First-principles data

## InFe3O6 (space group R3), (0001) biaxial strain, ε = +2%
SevenNet-l3i5 (machine-learned potential) results
mean atomic volume: 11.4 A^3/atom

## EuCoO2 (space group Pbam)
PBE+U results
mean atomic volume: 13.9 A^3/atom

## MoReSe4 (space group P-6m2)
rev-vdW-DF2 results
mean atomic volume: 20.3 A^3/atom

## indium (In) (space group Pm-3m)
PBEsol results
mean atomic volume: 27.3 A^3/atom
expt.: In (I4/mmm): volume = 26.14 Å³/atom (diffraction)

## D022 tantalum trialuminide, +2% strain applied along the [110] axis
PET-OMat-S (machine-learned potential) results
mean atomic volume: 16.2 A^3/atom
expt.: unstrained TaAl3 (I4/mmm): volume = 15.75 Å³/atom (293 K, diffraction)

## Al7N2P3As2 (space group Cm), at a pressure of 1.5 GPa
PBEsol results
mean atomic volume: 17.2 A^3/atom

## MgInAlO4 (space group R3m), (0001) biaxial strain, ε = +0.8%
PBEsol results
mean atomic volume: 11.3 A^3/atom

## SiGe (space group Cm), (001) biaxial strain, ε = +2.4%
GFN1-xTB (tight binding) results
mean atomic volume: 23.7 A^3/atom

## A15 Mo3Pt
PET-OMat-S (machine-learned potential) results
mean atomic volume: 15.7 A^3/atom
expt.: volume = 15.50 Å³/atom (diffraction)

## zinc-blende GaN (space group F-43m)
GFN1-xTB (tight binding) results
mean atomic volume: 12.9 A^3/atom
expt.: GaN (P63mc): volume = 11.52 Å³/atom (diffraction)

## Zr2Nb3C2N3 (space group I4mm)
PET-MAD-S 1.6 (machine-learned potential) results
mean atomic volume: 11.6 A^3/atom

## Hf3ZrN2 (space group Amm2), (001) biaxial strain, ε = -2%
PBE results
mean atomic volume: 15.3 A^3/atom